Simulation summary

According to optB86b-vdW, CoGa (#221) (in the CoFe lattice) has a magnetic moment per atom of 0.00 Bohr magnetons per atom.
According to PBEsol, Mo6Co7 mu phase (+1.6% equibiaxial strain in (0001)) has a magnetic moment per atom of 0.14 Bohr magnetons per atom.
At the PBE level, Sb2TiFeO6 (#25) (remark: not the ground state) shows a magnetic moment per atom of 0.40 Bohr magnetons per atom.
At the LDA level, VO2(B) (C2/m) (+6.75% shear strain between [010] and [100]) shows a magnetic moment per atom of 0.33 Bohr magnetons per atom.
According to PBEsol, La2NiSiO6 (P4/mmm) (remark: not the ground state) has a magnetic moment per atom of 0.05 Bohr magnetons per atom.
At the PBE level, B20 MnSi (-0.5% equibiaxial strain in (001)) shows a magnetic moment per atom of 0.49 Bohr magnetons per atom. When unstrained MnSi (cubic B20, P213) is measured, the saturation moment per atom is 0.2 μB (single crystal, SQUID magnetometry).
According to PBE+U, Sr5MoV4O15 (#12) has a magnetic moment per atom of 0.24 Bohr magnetons per atom.
At the PBEsol level, L10 PdFe (P4/mmm) (spins alternating (001) planes) shows a magnetic moment per atom of 0.00 Bohr magnetons per atom. Experiment gives Fe0.5Pd0.5 (alloy, Fm-3m) a saturation moment per atom of 1.604 μB.
At the r2SCAN level, MnPbSTe (R3m) (remark: not the ground state) shows a magnetic moment per atom of 1.25 Bohr magnetons per atom.
According to SCAN, Cu2CoSnS4 (#42) ((001) plane strained biaxially by +2%, remaining dimensions unchanged) has a magnetic moment per atom of 0.00 Bohr magnetons per atom.
According to LDA, cubic perovskite BaRuO3 has a magnetic moment per atom of 0.31 Bohr magnetons per atom. Experimentally, BaRuO3 (Pm-3m) has a saturation moment per atom of 0.16 μB (3C cubic perovskite).
At the rev-vdW-DF2 level, Mn2CoNiGe2 (P-6m2) (-0.5% biaxial strain in the (0001) plane) shows a magnetic moment per atom of 0.94 Bohr magnetons per atom.
According to PW91, Sr2RuNbO6 (#123) (under uniaxial strain of +2% in the [110] direction) has a magnetic moment per atom of 0.12 Bohr magnetons per atom.
According to PBEsol, hcp Co (P63/mmc) (+2.4% biaxial strain in the (0001) plane, other dimensions held) has a magnetic moment per atom of 1.61 Bohr magnetons per atom. As measured, unstrained Co (hexagonal, P63/mmc) has a saturation moment per atom of 1.71 μB (low temperature).
At the BLYP level, FeIr3PtNi3 (#115) shows a magnetic moment per atom of 0.49 Bohr magnetons per atom.
According to PBEsol, La2CoO4 (Cmce) (started as Cmce) has a magnetic moment per atom of 0.23 Bohr magnetons per atom.
At the PBEsol level, TiOF (R-3m) (+1% biaxial strain in the (0001) plane, other dimensions held) shows a magnetic moment per atom of 0.33 Bohr magnetons per atom.
At the PBEsol level, Fe2SbTe (#187) (under uniaxial strain of +1.6% in the [0001] direction) shows a magnetic moment per atom of 0.57 Bohr magnetons per atom.
At the PBEsol level, NbMo2CrN4 (#10) (under uniaxial strain of +2.25% in the [100] direction) shows a magnetic moment per atom of 0.06 Bohr magnetons per atom.
According to PBEsol, Mn3CoNi2P3 (Amm2) has a magnetic moment per atom of 0.85 Bohr magnetons per atom.
At the r2SCAN+rVV10 level, rhombohedral CrCl3 (R-3) (-2.25% uniaxial strain along [11-20]) shows a magnetic moment per atom of 0.75 Bohr magnetons per atom. When unstrained CrCl3 (rhombohedral low-temperature phase, R-3) is measured, the saturation moment per atom is 0.75 μB (in a saturating field, 2 K, magnetization).
At the mBJ level, MnZnS2 (Cm) (+1.5% biaxial strain in the (010) plane) shows a magnetic moment per atom of 0.00 Bohr magnetons per atom.
At the LDA level, VTaO4 (#65) shows a magnetic moment per atom of 0.31 Bohr magnetons per atom.
At the r2SCAN level, NiCr3C4 (#47) shows a magnetic moment per atom of 0.66 Bohr magnetons per atom.